DFT results

compound  symmetry  case  method  volume [Å³ per atom]  expt.
beta-Nb2N  P-31m  -  r2SCAN  13.5  -
SrAuCuSi2  I-4m2  -  r²SCAN+SOC  18.5  -
YNiB2  Amm2  6 GPa  HSE06  13.0  -
RbNiSe2  I-4m2  -  HSE06  26.2  -
Be2Ge2BiSb3  C2  -  MACE-MPA-0 (machine-learned potential)  26.6  -
ordered SrMg0.5Zn0.5  P4/mmm  -  PBEsol+SOC  31.4  -
B2NP  I-42d  -1.2% biaxial strain in the (001) plane  PBEsol  8.3  -
BAl2As2Sb  Pm  -  HSE06  21.3  -
Mg2NiCu  P4/mmm  -  PET-OMat-S (machine-learned potential)  14.7  -
Cu4Zn2Sn2Se7S  P1  -  PBEsol  22.2  -
HfVS2Se2  P2/m  -  rVV10  21.8  -
D03 Mg3La  -  -  r2SCAN  26.2  volume = 26.16 Å³/atom (diffraction)